* manganese bismuth (P6₃/mmc, #194), at 3 GPa: LDA net magnetization 1.39 μB/atom; vs experiment: MnBi (low-temperature phase, P63/mmc) at ambient pressure: saturation moment per atom 1.98 μB
* Fe-Co-Pt compound Fe₄CoPt₃ (I4/mmm, #139), +2.4% biaxial strain in the (001) plane, other dimensions held: PBE net magnetization 1.79 μB/atom
* Co-Rh compound CoRh (P4/mmm, #123), at 6 GPa: RPBE net magnetization 0.93 μB/atom
* cubic FeBaO₃: HSE06 net magnetization 0.80 μB/atom; vs experiment: saturation moment per atom 0.7 μB (cubic perovskite, powder, in a saturating field, magnetisation)
* copper aluminum chromium selenide CuAlCr₂Se₆ (R3, #146): PBEsol net magnetization 0.47 μB/atom
* α-manganese arsenide: LDA net magnetization 1.28 μB/atom; vs experiment: saturation moment per atom 1.7 μB (NiAs type)
* Ag2MnF5 (C2/c): r2SCAN net magnetization 0.00 μB/atom
* nickel (Fm3̄m, #225): PBE net magnetization 0.64 μB/atom; vs experiment: saturation moment per atom 0.62 μB (ground state)
* gadolinium molybdenum silicide Gd₂Mo₃Si₄ (P2₁/c, #14): PBE+U net magnetization 1.55 μB/atom
* PtCo₃SiGe (Pm, #6): revPBE net magnetization 0.34 μB/atom
* cadmium cobalt oxide CdCoO₃ (P4/mmm, #123), started as P4/mmm: PBEsol net magnetization 0.48 μB/atom
* β-manganese pyrovanadate (C2/m, #12), +1% biaxial strain in the (100) plane: B3LYP net magnetization 0.91 μB/atom
* Y-Co-Au compound Y₃CoAu₅ (R3̄, #148): PBE net magnetization 0.16 μB/atom
* Ir-Co-Ni-Al compound IrCo₂NiAl₄ (Pmmm, #47), -2.25% biaxial strain in the (001) plane: PBEsol net magnetization 0.02 μB/atom
* cadmium manganese oxide Cd₂Mn₃O₈ (C2/m, #12): PBEsol net magnetization 0.69 μB/atom
* L10-ordered GaMn: PBE net magnetization 1.23 μB/atom
* Co3InN (Pm-3m): revPBE net magnetization 0.58 μB/atom
* CrBrCl (P4/nmm, #129): TPSS net magnetization 1.33 μB/atom
* sodium manganese chloride Na₂MnCl₄ (Pbam, #55), spins alternating (010) planes: PBEsol+U net magnetization 0.00 μB/atom
* indium chromium oxide InCrO₃ (R3c, #161): vdW-DF2 net magnetization 0.60 μB/atom
* Ni-Pt-Pd-Au compound NiPt₃Pd₂Au₂ (Fmm2, #42): AM05 net magnetization 0.17 μB/atom
* CoMo (Pm-3m): AM05 net magnetization 0.92 μB/atom
* yttrium dysprosium nickel antimonide YDy₃Ni₄Sb₄ (P4̄3m, #215), at 12 GPa: HSEsol net magnetization 1.25 μB/atom
* cobalt zinc telluride CoZnTe₂ (P4̄m2, #115), +3% biaxial strain in the (001) plane: r2SCAN net magnetization 0.00 μB/atom